First-principles data

Within revPBE, Be2Zn3S2Te3 (Cm) is found to have a hole mass (harmonic mean over directions) of 0.289 m_e.
Within rigid-ion Morse (force field), B3 zinc oxide is found to have a volume of 11.7 Å³ per atom. Measurements on ZnO (P63mc) find a volume of 11.90 Å³/atom (293 K, diffraction).
A neutral missing bismuth atom in Li5Bi (R32) (24-atom cell, Bi-rich) was studied in PBE+D3(BJ) (remark: doubtful: it includes the strain energy of another functional's geometry), where its formation energy equals 2.89 eV.
The (111) facet of nickel (6.0 Å film) was studied in DFT (PBEsol), where its mean distance to the nearest neighbour equals 2.425 Å, its distance between the film's outermost nuclei equals 3.941 Å and its shortest distance between two atoms equals 2.425 Å.
Within DFT (r2SCAN), the (11-20) surface of MgY2C2 (P-6m2) (7.5 Å film) is found to have an ionization potential of 2.86 eV.
A lithium-on-gold substitution in A15 Nb3Au (1 in 8) was studied in DFT (PBE), where its density of states within about 0.4 eV of the Fermi level equals 1.135 states/eV per atom.
The (100) surface of Sc2AlN3 (C2/m) (4.6 Å film) was studied in DFT (r2SCAN), where its work function equals 3.25 eV.
The (100) facet of cassiterite (tin dioxide) (4.8 Å film) was studied in DFT (r2SCAN), where its calculated band gap equals 2.24 eV. Experimentally, SnO2 (P42/mnm) has a band gap of 3.6 eV (n-type).
PdPtAs4 (P21/c) was studied in optB88-vdW (remark: doubtful: it includes the strain energy of another functional's geometry), where its formation energy equals -0.38 eV per atom.
K2Bi3Pb (R-3m) was studied in DFT-LDA (remark: doubtful: it includes the strain energy of another functional's geometry), where its formation energy equals -0.33 eV per atom.
Within MACE-MPA-0 (machine-learned potential), Co2GeSi (P21) is found to have a formation energy of -0.39 eV per atom.
Br substituting for Te (next to 6 Bi) in a sheet of GeBi2Te4 (under +3% of biaxial strain in its plane, 25% Br) was studied in r²SCAN+rVV10 (remark: doubtful), where its work function equals 3.93 eV.